First-principles data

Calculations on SrC2N2S2 [C2/c] with HSE06@PBE yield a theoretical largest energy gap near the Fermi level of 4.910 eV and a theoretical highest occupied to lowest unoccupied eigenvalue gap of 4.910 eV.

With DFT (PBEsol), we obtain for CsKY2Cd2N4 [I-42m] (remark: doubtful: the gap is so narrow that the bands may be inverted) a directionally averaged hole effective mass (harmonic mean) of 1.730 m₀.

With DFT (PBE), we obtain for the (010) surface of WTa [Cmmm] (13.9 Å thick layer) a DOS within ~0.2 eV of EF of 0.850 states/eV per atom.

With DFT (PBEsol), we obtain for the (010) surface of Ge2BiSbTe5 [Cm] (9.3 Å thick layer) a valence band maximum below the vacuum level of 4.68 eV.

Calculations on RuWN [P4/nmm] with PET-OMAD-S (machine-learned potential) yield a ΔEf of -0.19 eV/atom.

Calculations on NbP [I41md] with PET-MAD-S 1.6 (machine-learned potential) yield a volume of 16.0 Å^3/atom.

Calculations on ordered HfGe0.5Si0.5O4 [Pm] with PBE0@PBE yield a theoretical electronic band gap of 5.18 eV.

With MACE-MPA-0 (machine-learned potential), we obtain for YGe2TaO8 [I-4m2] a C44 of 71.53 GPa, a Γ-point frequency of the computational cell's topmost phonon branch of 846.5 cm-1, a Hill-averaged Poisson ratio of 0.321, a longitudinal sound velocity vl (polycrystalline) of 6.848 km/s, a transverse acoustic velocity vT in polycrystalline form of 3.517 km/s and a ΘD (elastic) of 508.1 K.

Calculations on the (110) surface of ordered Sc0.5Al0.5N [P4/mmm] (6.4 Å thick layer) with DFT (r2SCAN) yield a mean distance to the closest neighbouring atom of 2.063 Å, a separation of the film's two opposite outermost atomic planes of 4.405 Å and a minimum distance between any two atoms of 1.948 Å.

With DFT (PBE), we obtain for the (110) surface of Li [Fm-3m] (10.7 Å film) (remark: doubtful: it includes the strain energy of another functional's geometry) a surface energy per unit area of 0.53 J/m².

With vdW-DF-C09, we obtain for the (10-10) surface of SnC [P63mc] (9.2 Å film, hydrogen-capped) (remark: doubtful: it includes the strain energy of another functional's geometry) a γ (relative to bulk and molecular H2) of -0.045 J/m².

Experimentally, Bi2O2Se (I4/mmm) has a = 3.88, c = 12.16 Å (tetragonal layered). Calculations on Bi2O2Se [I4/mmm] with DFT (PBEsol) yield an a-axis length of 3.874 Å, a lattice parameter c of 12.15 Å, a mass density of 9.633 g/cc, a mean distance to the closest neighbouring atom of 2.504 Å and a minimum distance between any two atoms of 2.315 Å.

Calculations on the (10-11) surface of ilmenite TiCdO3 [R-3] (8.7 Å thick layer) with DFT (r2SCAN) yield a valence band maximum below the vacuum level of 6.34 eV.

With DFT (LDA), we obtain for the (010) surface of HfCaSi2 [Amm2] (10.0 Å thick layer) a work function of 3.82 eV.

Calculations on bcc Mo with DFT (LDA) yield a DOS within ~0.4 eV of EF of 0.662 states/eV per atom.

Calculations on ordered InP0.25Sb0.5As0.25 [Pm] with SCAN (remark: doubtful: it includes the strain energy of another functional's geometry) yield a ΔEf of -0.23 eV/atom.